Calculated properties

Within DFT-r2SCAN, FeSi-type OsSi is found to have a phonon thermal conductivity κ$_{ph}$ in the direction where it is highest, from the Boltzmann equation with r2SCAN at 300 K of 18.01 W/(m K). Within r2SCAN+U, beta-VTeO$_{4}$ (space group P2$_{1}$/c) is found to have a volume of 13.6 Å3/atom. Experimentally, it has a volume of 13.41 Å³/atom (diffraction). Within DFT-HSE06, rhombohedral Zn$_{3}$Al$_{2}$S$_{6}$ (space group R3) is found to have a theoretical band gap of 3.85 eV. Within DFT-HSE06, monoclinic Sb$_{3}$S$_{4}$Cl (space group Cc) is found to have a theoretical minimum vertical gap between the valence and conduction bands of 2.99 eV, a theoretical band gap including spin-orbit coupling of 2.80 eV, a mass density of 3.27 g cm⁻³ and a formation energy with respect to competing phases of 20 meV atom⁻¹. Within DFT-r2SCAN, tetragonal VRh$_{4}$Pt$_{4}$ (space group I4/mmm) is found to have a formation energy of -0.31 eV atom⁻¹. Y$_{3}$Al$_{5}$O$_{12}$ garnet was studied in DFT-HSE06, where its theoretical minimum vertical gap between the valence and conduction bands equals 6.26 eV. Experiment gives it a band gap of 8.0 eV. monoclinic YZr$_{4}$N$_{4}$ (space group C2/m) was studied in DFT-r2SCAN, where its total magnetic moment per atom equals 0.00 Bohr magnetons per atom. double perovskite Ca$_{2}$InSbO$_{6}$ was studied in DFT-r2SCAN, where its mass density equals 5.49 g cm⁻³, its formation energy with respect to competing phases equals -28 meV atom⁻¹ and its cohesive energy (E$_{coh}$) equals 5.06 eV atom⁻¹. Within DFT-r2SCAN, trigonal Ti$_{2}$Re (space group P$\bar{3}$m1) is found to have a total magnetic moment per atom of 0.00 Bohr magnetons per atom. Within anisotropic Eliashberg theory in r2SCAN, La2PdCu3 (space group Imm2) (spin-orbit: if heavy) is found to have an anisotropic Eliashberg T$_{c}$ (r2SCAN, with any spin-orbit correction) of 1.5 K. Within Ziman's formula (on r2SCAN's electron-phonon coupling, with PBEsol's spin-orbit correction), monoclinic TiTa$_{2}$C$_{2}$ (space group C2/c) is found to have a (1/ρ)(dρ/dT) of the phonon-limited resistivity at 300 K in r2SCAN with any SOC correction of 0.416 % per K. Within r2SCAN+rVV10, a (210)-oriented surface of monoclinic Cu$_{2}$Ga$_{2}$Te$_{3}$Se (space group C2) is found to have a surface energy γ of 0.55 J/m². G-phase Sc$_{6}$Ni$_{16}$Ge$_{7}$ was studied in DFT-r2SCAN, where its mass density equals 7.40 g cm⁻³, its formation energy with respect to competing phases equals -24 meV atom⁻¹, its cohesive energy (E$_{coh}$) equals 4.94 eV atom⁻¹ and its density of states at the Fermi level equals 0.66 per eV per atom. Within DFT-HSE06, rhombohedral Mg$_{2}$ScCr$_{3}$S$_{8}$ (space group R$\bar{3}$m) is found to have a theoretical minimum vertical gap between the valence and conduction bands of 2.89 eV. Within r2SCAN, from the Fermi surface, Pd2InSe3 (space group P-3m1) is found to have a mean intraband plasma frequency of 3.02 eV. Within DFT-r2SCAN, orthorhombic Tb$_{2}$Os$_{2}$Al (space group Immm) is found to have a middle principal plasma frequency normalised by the highest of 0.87, a flat-surface solar absorptance of 43 %, a luminous transmittance in daylight (200 nm film) of 0.00 %, a Q$_{LSP}$ (−ε′/ε″) at 555 nm of 0.00, a 555 nm reflectivity of 47 % and a polarization contrast in reflectance at 555 nm of 7 points. BaLa2PdO5 (space group P4/mbm) was studied in DFT-r2SCAN, where its bulk modulus B equals 123 GPa. A (101)-oriented surface of orthorhombic LaBO$_{3}$ (space group Pnma) was studied in DFT-r2SCAN, where its E$_{vac}$ − E$_{VBM}$ equals 5.70 eV. ullmannite-type BiIrSe was studied in an optimally tuned hybrid with spin-orbit coupling, where its theoretical band gap equals 0.83 eV. monoclinic CaNiGe$_{2}$O$_{6}$ (space group C2/c) was studied in r2SCAN+U, where its largest local moment equals 1.72 Bohr magnetons, its μ_0M_s equals 0.00 T and its lowest energy among non-FM spin configurations, referenced to FM equals -3 meV per magnetic atom. Measurements on it find an ordered moment of 2.09 μB (for Ni, 1.4 K, neutron powder diffraction). Within DFT-r2SCAN, orthorhombic Sc$_{4}$HfN$_{5}$ (space group Immm) is found to have a bulk modulus B of 226 GPa. Within Boltzmann equation in the hybrid HSE06, rhombohedral InCrF$_{6}$ (space group R$\bar{3}$) is found to have a relative weight of the Wigner coherence term in κ$_{lat}$ at 300 K (BTE with the HSE06 hybrid functional) of 7.10 % and a mode-averaged relative phonon linewidth ⟨Γ/ω⟩ (HSE06 + BTE, 300 K) of 2.95 %. hexagonal HoHBr$_{2}$ (space group P6$_{3}$/mmc) was studied in HSE06+D3, where its volume equals 20.8 Å3/atom. orthorhombic In$_{2}$AlP$_{3}$ (space group Imm2) (temperature: 300) was studied in Boltzmann equation in r2SCAN, where its Tr(κ$_{L}$)/3 (r2SCAN, T = 300 K) equals 33.38 W/(m K), its lowest principal lattice thermal conductivity at 300 K from the phonon Boltzmann equation with r2SCAN force constants equals 29.82 W/(m K), its ratio of largest to smallest principal lattice thermal conductivity at 300 K from the phonon Boltzmann equation at the r²SCAN level equals 1.34, its average frequency-normalised phonon linewidth at 300 K (Boltzmann transport, r2SCAN) equals 0.55 % and its relative coherence contribution to the lattice thermal conductivity at 300 K (BTE, r2SCAN) equals 0.14 %.